| formula | symmetry | system | functional | remark | result | measured |
|---|---|---|---|---|---|---|
| WVN | P2/m | - | PET-OMAD-S (machine-learned potential) | - | bulk elastic modulus 276 GPa | - |
| Nb4CN2 | I-4m2 | - | PET-MAD-S 1.6 (machine-learned potential) | - | elastic modulus C44 66.73 GPa; ν_H 0.317; longitudinal acoustic velocity (polycrystalline average) 6.818 km s⁻¹; transverse elastic wave velocity in the polycrystal 3.531 km s⁻¹; θ_D^el 510.5 K | - |
| HgMg5S3Se3 | P3m1 | - | SCAN+rVV10 | - | calculated band gap 1.6 eV | - |
| PbB2ZrS6 | R-3 | - | r²SCAN | - | directional harmonic mean hole mass ⟨1/m_h*⟩⁻¹ 0.646 m₀; maximum phonon frequency at Γ (simulation cell) 816.5 cm-1 | - |
| SnCd6S3Te4 | Cm | fixed SnGe6S3Te4 cell | PBEsol | - | average nearest-neighbor distance 2.722 Å | - |
| NbIrCuAl | F-43m | - | LDA | - | VRH shear modulus G 31.39 GPa; isotropic Young's modulus in the Voigt–Reuss–Hill (VRH) scheme 90.01 GPa; elastic modulus C11 232.6 GPa; elastic modulus C12 223.2 GPa; elastic modulus C44 83.39 GPa; ν_H 0.434 | - |
| L12 CrNi3 | Pm-3m | - | rVV10 | - | lowest q = 0 optical phonon frequency ν_opt (minus sign if imaginary) 207.7 cm-1 | - |
| half-Heusler HfIrAs | F-43m | - | HSE06 | - | cell volume per atom 19 Å3/atom | - |
| NiAuIn4 | P4/mmm | - | r²SCAN | doubtful: the cell and its end members may not have kept one structure | mixing energy relative to AuIn2 and NiIn2 in the Fm-3m structure 0.891 meV per atom | - |
| Ta2Mo | P-3m1 | - | EAM (force field) | - | cell volume per atom 17 Å3/atom | - |
| W3Te5Se | Cm | - | r2SCAN+rVV10 | - | lowest q = 0 optical phonon frequency ν_opt (minus sign if imaginary) 34.46 cm-1 | - |
| Rb2Mg2PSb | P4mm | - | GW (G₀W₀@HSE06) | - | calculated band gap 2.3 eV | - |
| SrAl4 | I4/mmm | - | r²SCAN | doubtful | N(E) within ~0.2 eV of E_F 0.383 states/eV per atom | - |
| Ta2VN3 | P63/mmc | - | r²SCAN | - | phonon resistivity ρ_ph perpendicular to c at T = 300 K 62.12 μΩ·cm; phonon contribution to the c-axis resistivity at 300 K 65.80 μΩ·cm; electron-phonon interaction constant lambda 0.589; electronic mean free path ℓ at 300 K 3.384 nm | - |
| Sc5In | P-62m | - | r²SCAN | - | electron-phonon resistivity at 300 K 126 μΩ·cm | - |
| Hf2ZrSSe5 | Cm | - | HSE06+D3(BJ) | - | cell volume per atom 23 Å3/atom | - |
| Bi3GaP4 | Pm | on the lattice of In3GaP4 | HSEsol+SOC | - | calculated band gap 0.0 eV | - |
| Na3TiCo2O6 | C2/m | - | r²SCAN | - | calculated band gap 0.4 eV | - |
| MgGeAs2O8 | C2/m | fixed MgGeP2O8 cell | r²SCAN | - | lowest q = 0 optical phonon frequency ν_opt (minus sign if imaginary) 155.3 cm-1; orientationally averaged electronic relative permittivity ε_r,∞ 3.301; n_avg (long-wavelength limit, mean over directions) 1.817 | - |
| SnO2 | Pbca | - | r²SCAN | - | cell volume per atom 13 Å3/atom | SnO2 (P42/mnm): volume 11.97 Å³/atom (diffraction) |
| ZrSi4C5 | I-4 | - | LAK | doubtful: it includes the strain energy of another functional's geometry | ΔE_f -0.2 eV/atom | - |
| Ga4SeS3Te2 | Cm | - | WC | doubtful | effective mass of electrons 0.40 m₀ | - |
| KGaS2 | I4/mcm | - | HSE06 | - | lowest q = 0 optical phonon frequency ν_opt (minus sign if imaginary) 76.77 cm-1 | - |
| CoPdB2 | Amm2 | - | r²SCAN | - | cell volume per atom 9 Å3/atom | - |